Calculated properties

Bi₂TeSe₂ (C2/m) was studied in rVV10, where its V/N equals 32.1 Å3/atom. Experiment gives Bi2TeSe2 (R-3m) a volume of 29.43 Å³/atom (diffraction).
Within HSE06, Cd₂Al₃InO₈ (R3̄m) is found to have a calculated energy band gap of 3.58 eV.
Mg₄SiGeO₈ (F4̄3m) was studied in r2SCAN+D3(BJ), where its hole conductivity effective mass (directional harmonic mean) equals 2.157 m_0.
M-type lutetium orthotantalate (C2/c) (uniaxial strain ∥ [001]: -0.5%) was studied in optPBE-vdW, where its calculated energy band gap equals 4.02 eV.
Within r²SCAN, Pt₃Ni₃Ge₂Si (P6̄2m) is found to have a mass per unit volume of 13.03 g/cm³, a ⟨dNN⟩ of 2.376 Å, a cell parameter a of 6.245 Å, a c-axis lattice parameter of 3.527 Å and a mean bond length between the Pt site and its 11 nearest neighbours of 2.696 Å.
Ga₃AlP₃As (R3m) was studied in r²SCAN (remark: without LO-TO splitting), where its highest phonon wavenumber at q = 0 (without LO–TO splitting) equals 446 1/cm.
Within DD-RSH-CAM, HfMn2O6 (P-31m) (remark: not the ground state) is found to have a calculated energy band gap of 4.03 eV.
SbO₂At (Cmcm) (+2% biaxial strain parallel to (001)) was studied in HSE06+D3(BJ), where its V/N equals 19.7 Å3/atom.